compound  space group  case  method  remark  result  experiment
Se  P3121, No. 152  under biaxial strain of +3% in the (0001) plane  DFT (PBEsol)  -  calculated band gap 0.62 eV  unstrained Se (grey (trigonal), P3121): band gap 1.8 eV
cubic HfO2  -  -  SCAN  -  volume 10.7 Å³/atom  volume 11.15 Å³/atom (diffraction)
Ag3Bi2ScSe6  P-3m1  -  PET-MAD-S 1.6 (machine-learned potential)  -  elastic constant C44 15.66 GPa; Poisson's ratio (Hill average) 0.355; longitudinal speed of sound in a polycrystal 3.450 km/s; transverse speed of sound in a polycrystal 1.636 km/s; elastic Debye temperature 190.2 K  -
CoKF3  P4/mmm, No. 123  under an applied pressure of 1.5 GPa  DFT (PBEsol)  -  volume 12.8 Å³/atom  CoKF3 (Pm-3m) at ambient pressure: volume 13.49 Å³/atom (diffraction)
MoSe2  -  two-dimensional crystal, -1% in-plane biaxial strain  r2SCAN+rVV10  -  electron affinity 3.79 eV  -
AlTaB4  Pmmm, No. 47  -  DFT (PBE)  -  lowest optical phonon at the zone centre (negative if imaginary) 161.0 cm⁻¹  -
Ir2LiNaO4  P2/m, No. 10  under biaxial strain of +2.4% in the (010) plane  DFT (PBE)  -  volume 11.3 Å³/atom  -
KScZr2O6  I-42m  at 4.5 GPa  SevenNet-l3i5 (machine-learned potential)  -  volume 12.9 Å³/atom  -
W2VAgO8  C2/c, No. 15  -  PBE+U  -  volume 12.4 Å³/atom  -
Ge7Si  Pmm2  -1.5% biaxial strain in the (100) plane  PET-MAD-S 1.6 (machine-learned potential)  without LO-TO splitting  highest zone-center phonon frequency 389 cm-1  -
antifluorite SnMg2  Fm-3m, No. 225  under an applied pressure of 6 GPa  r2SCAN meta-GGA  -  hole mass (harmonic mean over directions) 0.201 m_e; melting point 956.3 K  SnMg2 (CaF2 type, Fm-3m) at ambient pressure: hole mass 1.3 m_e (single value for the two degenerate upper valence bands); SnMg2 (fcc, Fm-3m) at ambient pressure: melting point 1045 K
cubic perovskite FeSrO3  -  alternating spin-up and spin-down (001) planes  PW91  -  calculated band gap 0.00 eV  FeSrO3 (Pm-3m): band gap 0.0 eV (film, ellipsometry)
ZrAl2PbO6  P4/mmm, No. 123  under an applied pressure of 8 GPa  PET-OMAD-S (machine-learned potential)  -  volume 9.8 Å³/atom  -
Mn2Bi2O3Se2  I4/mmm, No. 139  uniaxial [100] strain of +3%  DFT (PBE)  not the ground state  net magnetic moment 1.00 μB/atom  -
polar orthorhombic ZrO2  -  -  LAK  -  hole mass (harmonic mean over directions) 1.960 m_e  -
FeAg5O4  Aea2, No. 41  -  PBE+U  -  lattice constant a 5.612 Å; lattice constant b 9.750 Å; lattice constant c 11.25 Å  -
Zn2SSe  P-4m2, No. 115  -  DFT (PBE)  -  volume 21.8 Å³/atom  -
AlInN2  R-3m, No. 166  -  DFT (PBE)  -  density 6.579 g/cm³; mean distance to the nearest neighbour 2.158 Å; lattice constant a 3.103 Å; lattice constant c 15.42 Å; mean distance from the N site to its 6 nearest neighbours 2.210 Å  -
K4ClBr3  Cmmm, No. 65  -  DFT (PBE)  -  volume 31.7 Å³/atom  -
Sn2RbPCl6  P4/mmm, No. 123  -  DFT (PBE)  -  formation energy -0.64 eV/atom  -
AlGa6InN8  Pm, No. 6  under biaxial strain of +1% in the (010) plane  HSE06@PBE  -  calculated band gap 2.55 eV  -
Ca2TiMnO6  P4/mmm  -  DFT-LDA  not the ground state  net magnetic moment 0.30 μB/atom  -
NbSe2  -  sheet, +1.5% biaxial strain in its plane  GFN1-xTB (tight binding)  -  density of states within about 0.2 eV of the Fermi level 1.598 states/eV per atom; energy relative to the unstrained cell 2.559 meV/atom; mean in-plane stress, positive in tension 0.828 N/m  -
V2Se8I  I422, No. 97  uniaxial [110] strain of +0.75%  PET-MAD-S 1.6 (machine-learned potential)  -  energy relative to the unstrained cell 0.097 meV/atom; uniaxial stress, positive in tension 0.173 GPa  -
VTiGe2  Pmmm, No. 47  -  DFT (PBEsol)  -  lowest optical phonon at the zone centre (negative if imaginary) 31.43 cm⁻¹  -
WTa2CN2  Amm2, No. 38  under biaxial strain of +0.8% in the (100) plane  PET-MAD-S 1.6 (machine-learned potential)  -  energy relative to the unstrained cell 2.735 meV/atom; mean in-plane stress, positive in tension 4.881 GPa  -
Nb2O5  I4/mmm, No. 139  -  RPBE  -  formation energy -2.49 eV/atom  Nb2O5 (phase not stated): formation enthalpy -1939 kJ/mol (298 K)
Pb8C7Ge  P3m1  at 2 GPa  rev-vdW-DF2  -  density of states within about 0.4 eV of the Fermi level 0.205 states/eV per atom  -
NiAg2GeO4  Pmm2, No. 25  under biaxial strain of +1% in the (001) plane  vdW-DF2  -  net magnetic moment 0.13 μB/atom  -
ZrS2  -  two-dimensional crystal  DFT (PBEsol)  -  ionization energy 6.37 eV  -
wurtzite ZnTe  P63mc, No. 186  -  revPBE  -  shear modulus (Hill average) 21.13 GPa; Young's modulus (Hill average) 54.01 GPa; elastic constant C11 70.81 GPa; elastic constant C12 29.02 GPa; elastic constant C13 20.52 GPa  ZnTe (F-43m): shear modulus 23 GPa (polycrystal, 298 K), Young's modulus 61.1 GPa
AlV6As  Pm-3, No. 200  -  SevenNet-l3i5 (machine-learned potential)  without LO-TO splitting  highest zone-center phonon frequency 343 cm-1  -